Calculated properties

Within DFT-r2SCAN, Fe (Fm-3m) (remark: doubtful) is found to have an elastic tensor component C11 of 91.28 GPa, an elastic tensor component C12 of 192.4 GPa, an elastic tensor component C44 of 65.87 GPa and a max. atomic spin moment m_s of 2.877 Bohr magnetons. In experiments on Fe (γ (fcc)), the ordered moment is 0.7 μB (for Fe, precipitates in fcc copper, 1.5-4.6 K, neutron diffraction). Within DFT-PBE, rock-salt YN is found to have a K_0 of 159 GPa. Within DFT-PBEsol, PtMoSi (P-62m) (under an applied pressure of 3 GPa) is found to have a calculated E_gap of 0.00 eV. Sc2InAlN4 (Pmmm) was studied in DFT-r2SCAN (remark: doubtful: it includes the strain energy of another functional's geometry), where its formation enthalpy equals -1.31 eV per atom. GeSi5N8 (Pm) (+0.75% biaxial strain in the (001) plane) was studied in GFN1-xTB (tight binding), where its mean atomic volume equals 11.7 A^3/atom. beta-Ag2Te (P21/c) (+1.6% biaxial strain in the (010) plane, other dimensions held) was studied in PET-OMat-S (machine-learned potential), where its strain energy E_s equals 4.550 meV atom⁻¹ and its average in-plane normal stress (+ tensile, − compressive) equals 1.839 GPa. MgZnO2 (R-3m) (uniaxial strain ∥ [1-100]: -2%) was studied in rigid-ion Morse (force field), where its strain energy E_s equals 3.269 meV atom⁻¹ and its uniaxial stress (tension positive) equals -5.653 GPa. Ba2ZrMnO6 (P4/mmm) was studied in DFT-PBE (remark: not the ground state), where its mean atomic volume equals 13.6 A^3/atom. Within DFT-PBEsol, MnZn3 (P4/mmm) ((001) plane strained biaxially by +1.6%, remaining dimensions unchanged) is found to have a calculated E_gap of 0.00 eV. vacancy-ordered double perovskite Rb2TeCl6 (Fm-3m) was studied in DFT-PBEsol (remark: without LO-TO splitting), where its highest-frequency Γ mode without LO–TO splitting equals 288 1/cm. Experiment gives Rb2TeCl6 (Fm-3m) a highest zone-centre phonon of 300 cm⁻¹ (powder, Raman). TiIrO4 (I-4m2) (uniaxial strain ∥ [110]: -1%) was studied in DFT (LDA), where its DOS within ~0.2 eV of E_F equals 0.609 states/eV per atom. Within DFT-PBE, β-Li3PO4 (ε_biax = -1.5% in the (100) plane) is found to have a strain energy E_s of 2.210 meV atom⁻¹ and an average in-plane normal stress (+ tensile, − compressive) of -2.004 GPa.